tetragonal Fe2B, at 8 GPa by r2SCAN -> DOS within ~0.2 eV of EF 0.476 states/eV per atom, degree of spin polarisation around EF -46.06 %, largest atomic spin magnetic moment 2.440 μB [experiment: Fe2B (tetragonal CuAl2-type, I4/mcm) at ambient pressure: ordered moment 1.9 μB (for Fe)]
CsKLi2ZrSe4 [P2, No. 3], -3% uniaxial strain along [100] by r2SCAN -> min. optical phonon freq. at Γ (imag. as negative) 29.49 cm⁻¹, ⟨ε∞⟩ 3.818, isotropically averaged refractive index n(λ → ∞) 1.954